DFT-r2SCAN predicts that Ba2CaAu3Sn4 in P-4m2 has a unit-cell edge length a of 4.797 Å and a c lattice constant of 12.26 Å.
DFT-PBEsol gives Al$_6$CoNi in R3m an atomic volume of 14.3 Å³/atom.
r2SCAN+SOC gives hafnium substituting for niobium in CuNbRu in I4mm (1 out of 9) a DOS within ~0.4 eV of E$_F$ of 0.463 states/eV per atom.
optB86b-vdW predicts that Zn substituting for Pd in CaMgPd2Si2 in P-3m1 (1 in 18) (remark: doubtful: it includes the strain energy of another functional's geometry) has an energy of substitution of 1.11 eV.
AM05 predicts that palladium substituting for silicon in beta-cristobalite O$_2$Si in I$\bar{4}$2d (1 out of 16) has a total magnetic moment per cell of 2 μ_B and a largest local spin magnetic moment μ$_{spin}$ of 0.714 μ_B.
rVV10 predicts that As substituting for Te (site 3 of 4) in Mo3VS4Te4 in Pm (1 in 8) has a DOS within ~0.4 eV of E$_F$ of 0.606 states/eV per atom.
DFT-r2SCAN gives Te substituting for Bi in rhombohedral BiFeO3 in R3c (1 in 6) a unit-cell edge length a of 5.609 Å, a c lattice constant of 13.93 Å, a mean dopant–neighbour distance over the 6 closest atoms of 2.260 Å and a change in average atomic volume of 1.583 %.
DFT-HSE06 gives a neutral P vacancy (site 5 of 5) in Ga6NP5 in P3m1 (48-atom cell, from the pure elements) (remark: doubtful: it includes the strain energy of another functional's geometry) an energy of formation of 3.36 eV.
DFT-HSE06 gives an ordered CoGa$_{0.8}$Al$_{0.2}$(110) slab in P4/mmm (film thickness 6.0 Å) a calculated VBM–CBM gap of 0.00 eV.
r2SCAN+D3(BJ)-ATM predicts that a MgPdSr(100) slab in Pnma (film thickness 11.3 Å) has a surface energy of 1.03 J/m2.
DFT-PBEsol gives a neutral yttrium-site vacancy (next to 8 Cu and 4 Si) in Cu$_3$SiY$_2$ in Fmmm (cell size N$_{atoms}$ = 36) a DOS within ~0.4 eV of E$_F$ of 0.589 states/eV per atom.
vdW-DF3-opt1 predicts that a neutral aluminum-site vacancy (12-fold site) in Ag$_4$Al$_8$Y in C2/m (cell size N$_{atoms}$ = 26) has a DOS within ~0.4 eV of E$_F$ of 0.290 states/eV per atom.
DFT-r2SCAN predicts that boron substituting for carbon in C$_2$Ta$_2$Ti in C2/c (1 out of 12) has an energy of substitution of 0.84 eV.
DFT-r2SCAN gives a neutral copper-site vacancy in Al$_3$CuRu in I4mm (cell size N$_{atoms}$ = 25) an average outward displacement of the defect's nearest neighbors of -0.043 Å and a maximum host-atom displacement of 0.152 Å.
DFT-HSE06 gives a Br$_6$Rb$_2$Zr(111) slab in Fm$\bar{3}$m (film thickness 18.4 Å) a mean nearest-neighbour distance of 2.874 Å, a slab thickness d between the centres of the outermost atoms of 15.63 Å and a shortest interatomic distance of 2.607 Å.
DFT-PBEsol predicts that a neutral barium-site vacancy (next to 2 Ge, 3 I and 1 Te) in Ba$_4$GeI$_2$Te in P2/m (cell size N$_{atoms}$ = 32) (remark: doubtful: the moment doesn't fit the electron count, so bands are partly filled on this k-mesh) has a total magnetic moment per cell of 0.985 μ_B and a largest local spin magnetic moment μ$_{spin}$ of 0.175 μ_B.
SevenNet-l3i5 (machine-learned potential) predicts that ordered NiGe$_{0.25}$Si$_{0.75}$ in Pmn2$_1$ has a lowest zone-centre optic mode frequency (negative when imaginary) of 102.6 cm^-1.
DFT-PBEsol gives an ordered BaS$_{0.25}$Se$_{0.75}$(11$\bar{2}$0) slab in R$\bar{3}$m (film thickness 6.9 Å) a surface energy of 0.73 J/m2.
DFT-PBEsol predicts that a PdPt$_2$Sn$_6$(10$\bar{1}$0) slab in P$\bar{3}$m1 (film thickness 15.7 Å) has a DOS within ~0.2 eV of E$_F$ of 0.468 states/eV per atom.
TASK predicts that Ba2Au4SiGeS4Se4 in P2 has an energy at which optical absorption first reaches 10 per micrometre of 3.521 eV, a 589 nm reflectivity of 18.69 %, a refractive index n (λ = 589 nm) of 2.523, an extinction coefficient k at 589 nm of 0.006, a refractive index n (λ = 193 nm) of 2.312 and an extinction coefficient k at 193 nm of 1.466.
r2SCAN-L predicts that HfS$_4$Se$_6$Ti$_4$ in P3m1 has a DOS within ~0.4 eV of E$_F$ of 0.325 states/eV per atom.
DFT-PBEsol gives gallium substituting for silicon (4-fold site) in Cu$_4$Si$_3$Sr$_2$Zn in C222 (1 out of 9) a DOS within ~0.4 eV of E$_F$ of 0.412 states/eV per atom.
PET-OMat-S (machine-learned potential) predicts that Co$_2$Mn$_3$Te$_6$ in R$\bar{3}$ has a stiffness matrix element C44 of 34.24 GPa, a maximum zone-centre vibrational frequency of the computational cell of 179.4 cm^-1, a mixing energy relative to Co$_5$Te$_6$ and Mn$_5$Te$_6$ in the R$\bar{3}$ structure of 21.68 meV/atom, a Hill-averaged Poisson ratio of 0.211, an isotropic aggregate V$_P$ of 3.292 km s⁻¹ and a speed of sound (shear waves, polycrystal) of 1.991 km s⁻¹.
DFT-HSE06 gives a neutral copper self-interstitial in Cu$_2$I$_4$Zn in P$\bar{4}$2m (cell size N$_{atoms}$ = 28) a calculated max. energy gap near E$_F$ of 1.498 eV, a calculated E$_{gap}$ (HOMO-LUMO) of 0.494 eV, a total magnetic moment per cell of 1 μ_B and a largest local spin magnetic moment μ$_{spin}$ of 0.164 μ_B. In the lab, Cu2I4Zn (I-42m) shows a band gap of 3.1 eV (film, optical absorption).